Computed values

## Ta3CN2 (Amm2), under biaxial strain of +0.5% in the (010) plane
revPBE results
remark: doubtful: the average over energy may be far from the value at the Fermi level itself, and can even change the other way
density of states within about 0.2 eV of the Fermi level: 0.220 states/eV per atom

## PdFe (P-6m2)
revPBE results
net magnetic moment: 1.59 μB/atom
observed: PdFe (disordered fcc, Fm-3m): saturation moment per atom 1.5 μB (298 K, atomically disordered)

## GeSi2N4 (Pm)
PBE0@PBE results
computed smallest direct gap: 5.914 eV

## Cd5Hg3Te8 (Cm)
PET-OMAD-S (machine-learned potential) results
formation energy: -0.29 eV/atom

## CaCH2O3Cl (C2/m), under biaxial strain of -1% in the (001) plane
PBEsol results
lattice constant a: 9.676 Å
lattice constant b: 7.184 Å
lattice constant c: 6.893 Å
density: 2.500 g/cm³
mean distance to the nearest neighbour: 1.407 Å
shortest distance from O to its first shell of neighbours: 1.001 Å
observed: CaCH2O3Cl (C2/m): b = 7.38 Å (single crystal, 297 K, single-crystal X-ray diffraction, on the paper's own axes)

## CaCdAsI (Pmm2), at 1 gigapascals
PBE+D3(BJ) results
mean electron effective mass: 0.21 m_e

## V7FeAg4O16 (Pm)
PBE+U results
formation energy: -1.90 eV/atom

## Ga6P5As (C222)
PET-OMAD-S (machine-learned potential) results
lowest optical phonon at the zone centre (negative if imaginary): 80.30 cm⁻¹

## SnGeS2 (Pmc21)
PBE+rVV10L results
mean electron effective mass: 0.32 m_e

## Ca2TiSnO6 (Amm2)
rigid-ion Morse (force field) results
remark: doubtful
volume: 12.2 Å³/atom

## SnSiO4 (C2/m)
PBEsol results
shortest distance from Sn to its first shell of neighbours: 1.913 Å
longest distance from Sn to its first shell of neighbours: 1.937 Å

## Nb2MoRu9 (P4/mmm), at 2 GPa
r2SCAN results
computed band gap: 0.00 eV

## Si3C5 (P-43m), -2.25% biaxial strain in the (001) plane
PBE+D3 results
computed smallest direct gap: 1.218 eV

## PbHgSeTe (Pmm2)
PBE results
density: 6.534 g/cm³
mean distance to the nearest neighbour: 2.847 Å
lattice constant a: 4.636 Å
lattice constant b: 4.910 Å
lattice constant c: 6.858 Å
mean distance from the Pb site to its 4 nearest neighbours: 3.069 Å

## TiSi3O8 (Immm)
PBEsol results
hole mass (harmonic mean over directions): 1.430 m_e

## AuGaAlP3 (P3m1)
PBEsol results
density: 5.261 g/cm³
mean distance to the nearest neighbour: 2.350 Å
lattice constant a: 3.820 Å
lattice constant c: 9.657 Å
mean distance from the Au site to its 4 nearest neighbours: 2.400 Å

## Mg2SnO4 (Pbam)
r2SCAN results
bulk modulus: 149 GPa

## SnGe2Si2 (R3m), ε_biax = -3.6% in the (0001) plane, all other strains zero
GFN1-xTB (tight binding) results
energy relative to the unstrained cell: 33.22 meV/atom
mean in-plane stress, positive in tension: -6.398 GPa

## WMoRuO9 (P4mm), under biaxial strain of +1% in the (110) plane
PBEsol results
lattice constant a: 3.776 Å
lattice constant c: 11.42 Å
density: 5.354 g/cm³
mean distance to the nearest neighbour: 1.868 Å
shortest distance from O to its first shell of neighbours: 1.843 Å
longest distance from O to its first shell of neighbours: 1.987 Å

## InGaAlAs3 (P3m1)
PET-MAD-S 1.6 (machine-learned potential) results
elastic constant C44: 30.76 GPa
Poisson's ratio (Hill average): 0.265
Vickers hardness (empirical estimate): 5.181 GPa
longitudinal speed of sound in a polycrystal: 4.685 km/s
transverse speed of sound in a polycrystal: 2.648 km/s
elastic Debye temperature: 301.2 K

## BaSrHfTiO6 (P4/nmm)
PBE results
remark: doubtful: it includes the strain energy of another functional's geometry
formation energy: -3.22 eV/atom

## zinc-blende SiGe (F-43m)
GFN1-xTB (tight binding) results
energy relative to the Cm structure: 0.26 meV/atom

## CoAgGa2 (Amm2)
MACE-MPA-0 (machine-learned potential) results
volume: 17.0 Å³/atom

## Ag2BaSnS4 (C2/m)
r2SCAN results
volume: 23.6 Å³/atom
observed: Ag2BaSnS4 (I222): volume 24.78 Å³/atom (diffraction)

## Si2CN4 (Aea2), under biaxial strain of +2.4% in the (001) plane
PBEsol results
energy relative to the unstrained cell: 19.43 meV/atom
mean in-plane stress, positive in tension: 9.607 GPa

## Sc2B3N5 (C2)
LDA results
computed smallest direct gap: 1.703 eV

## TaWMo2 (P2/m)
SevenNet-l3i5 (machine-learned potential) results
volume: 16.5 Å³/atom

## Fe2CoNi (P4/mmm), -2.25% biaxial strain in the (001) plane
PBE results
strain normal to the (001) plane: 4.300 %

## In2AlAs3 (C2221)
r2SCAN results
remark: doubtful: it includes the strain energy of another functional's geometry
energy relative to the I-4m2 order: -8.788 meV/atom

## Ge3SiO8 (P2/m)
PBEsol results
volume: 9.0 Å³/atom

## GeCSi6 (R3), -1% biaxial strain in the (0001) plane
r2SCAN results
computed band gap: 0.00 eV

## W2Mo2S5Se3 (P3m1), -1.5% biaxial strain in the (0001) plane
PBE+D3(BJ) results
strain normal to the (0001) plane: 0.530 %